Computed values

1. ZnAlPSe in R3m, no. 160, +1.6% biaxial strain parallel to (0001): HSE06 computed energy band gap 2.90 eV
2. Ti2Ni2Ga in Cmmm, no. 65: SevenNet-l3i5 (machine-learned potential) (remark: doubtful: it relaxed to a cell whose proportions differ from the given one's by over 8%) atomic volume 13.5 Å³ per atom
3. MgZn2SSe2 in Cm, no. 8: GGA-PBEsol K0 62 GPa
4. Ba4Si2Se3S5 in P1, no. 1: r²SCAN highest zone-center phonon frequency of the computed cell 526.3 1/cm, formation energy referenced to the P21/m phases of Ba2SiSe4 and Ba2SiS4 18.44 meV per atom
5. AgSb3 in P4/mmm: HSEsol+SOC computed energy band gap 0.00 eV
6. Ruddlesden-Popper barium orthoplumbate: r²SCAN computed energy band gap 1.75 eV; vs measured: band gap = 1.45 eV (powder, diffuse reflectance)
7. Ta2V2CN in Pm: optPBE-vdW computed energy band gap 0.00 eV
8. Li2CaBr4 in C2/m: r²SCAN lowest zone-center optical phonon frequency (negative if imaginary) 42.23 1/cm, average high-frequency dielectric constant 2.803, polarization-averaged long-wavelength refractive index 1.674
9. SrCaO4 in C2, -1.5% biaxial strain in the (001) plane: LDA atomic volume 13.0 Å³ per atom
10. ordered Hf0.25Zr0.75O2 in C222, no. 21: r²SCAN (remark: without LO-TO splitting) ω_max(Γ) 796 1/cm
11. In3Ga2P4Sb in R3m: GGA-PBEsol formation energy -0.17 eV atom⁻¹
12. Cu5In in P-6m2: LDA atomic volume 12.8 Å³ per atom
13. VZn3 in Fmmm, no. 69: WC computed energy band gap 0.00 eV
14. D019 Fe3Sn in P63/mmc, +1.8% shear strain between [11-20] and [0001]: r²SCAN (remark: without LO-TO splitting) ω_max(Γ) 267 1/cm
15. Be2Zn3S4Se in I-4m2, no. 119, applied [100]–[001] shear of +1.2%: HSE06 computed minimum direct band gap 3.902 eV
16. AgCN in R3m: GW (G₀W₀@r²SCAN) computed energy band gap 5.80 eV